GGA-PBEsol run on silicon, (111)-oriented surface, 9.4 Å film, hydrogen-capped finished: ionization energy = 4.8 eV
GGA-PBE run on hexagonal La2O3 [P-3m1], (0001) surface, 18.1 Å film finished: ionization energy = 5.4 eV
GGA-PBEsol run on orthorhombic perovskite magnesium metagermanate, (001)-oriented surface, 7.4 Å film finished: ionization energy = 6.7 eV
vdW-DF-cx run on AgGaSeTe [Cc, #9], (010)-oriented surface, 8.6 Å film finished: ionization energy = 5.3 eV
GGA-PBEsol run on sodium yttrium fluoride, (11-20) film, about 8 Å thick ({110} on the underlying cubic axes), with Sc for the outermost Y finished: ionization energy = 8.2 eV
HSE06@PBE run on zinc oxide, (101̄0)-oriented surface, 11.4 Å film finished: ionization energy = 7.4 eV; vs measured: ionisation energy = 7.82 eV ((10-10) face)
AM05 run on RbNaHI [P4mm], (110) surface, 6.1 Å film finished: ionization energy = 4.2 eV
GGA-PBEsol run on rock-salt BaO [Fm-3m], (110) surface, 6.0 Å film finished: ionization energy = 2.5 eV; vs measured: BaO (Fm-3m): ionisation energy = 5 eV (photoemission threshold)
LDA run on ordered Hg₀.₅Zn₀.₅Se₀.₅Te₀.₅ [P3m1, #156], (112̄0)-oriented surface, 4.3 Å film finished: ionization energy = 5.7 eV
PBE0@PBE run on GaAlO₃ [R3̄, #148], (0001)-oriented surface, 8.9 Å film finished: ionization energy = 8.2 eV
r²SCAN run on BaNCSCl [P21/m], (010) surface, 4.6 Å film finished: ionization energy = 6.7 eV
HSE06 run on Ga₂AlAs₃ [P3m1, #156], (112̄0)-oriented surface, 6.0 Å film finished: ionization energy = 5.5 eV
PBE+D3(BJ) run on β-indium monoselenide [P6₃/mmc, #194], sheet, 2 layers finished: ionization energy = 5.7 eV
LDA run on epsilon-gallium telluride, sheet, 3 layers finished: ionization energy = 4.8 eV; vs measured: GaTe (C2/m): ionisation energy = 4.95 eV
PBEsol+D3 run on InGaSe2 [P3m1], sheet, 1 layer (remark: doubtful) finished: ionization energy = 5.9 eV
GGA-PBEsol run on rutile hafnia, (001)-oriented surface, 6.4 Å film finished: ionization energy = 6.5 eV
PBE+D3(BJ) run on rock-salt LiCl [Fm-3m], (110) surface, 3.6 Å film finished: ionization energy = 7.0 eV
PBE+rVV10L run on BiSb3Se2Te4 [Pm], sheet, 2 layers finished: ionization energy = 4.9 eV
GGA-PBEsol run on AlBN₂ [Cm, #8], (010)-oriented surface, 5.3 Å film finished: ionization energy = 5.0 eV
PBE+D3(BJ) run on ordered Hf₀.₅Zr₀.₅S₂ [P2/m, #10], sheet, 1 layer finished: ionization energy = 6.4 eV
GGA-PBE run on InGaAlAs₃ [Imm2, #44], (100)-oriented surface, 4.1 Å film finished: ionization energy = 5.0 eV
HSE06@PBE run on ordered Cd₀.₅Hg₀.₅Br₂ [C2/m, #12], sheet, 2 layers finished: ionization energy = 7.7 eV
MS2 run on ordered GaSe₀.₆₂₅Te₀.₁₂₅S₀.₂₅, sheet (remark: doubtful) finished: ionization energy = 5.7 eV
rSCAN run on zinc-blende SiGe [F-43m], (110) surface, 5.9 Å film, hydrogen-capped finished: ionization energy = 4.9 eV
HSE06@PBE run on Mg₂Ge₃O₈, (100) film, about 10 Å thick (on the ordered crystal's own axes), with Sn for the outermost Mg finished: ionization energy = 6.9 eV
LDA run on CdHgS2, (11-20) film, about 8 Å thick ({110} on the underlying cubic axes), with Se for the outermost S finished: ionization energy = 5.7 eV
HSE06@PBE run on δ-gallium selenide [P6₃mc, #186], sheet, 3 layers finished: ionization energy = 5.7 eV; vs measured: GaSe (P-6m2): ionisation energy = 5.4 eV (ultraviolet photoemission in ultrahigh vacuum)
GGA-PBE run on HfSSe, neutral Hf vacancy in a sheet, 36-atom cell finished: ionization energy = 6.2 eV
GGA-PBEsol run on ordered Mg₀.₈Cd₀.₂S [I4̄m2, #119], (100)-oriented surface, 4.0 Å film finished: ionization energy = 6.3 eV
LDA run on 3R-molybdenum disulphide, sheet, 5 layers (remark: doubtful) finished: ionization energy = 5.5 eV; vs measured: MoS2 (2H monolayer, P63/mmc): ionisation energy = 6.02 eV (monolayer, UPS)
PBE+D3(BJ) run on In₆Se₅S [Cm, #8], sheet, 1 layer (remark: doubtful) finished: ionization energy = 6.1 eV
HSE06 run on tetragonal zircon BVO, (110)-oriented surface, 5.2 Å film finished: ionization energy = 8.8 eV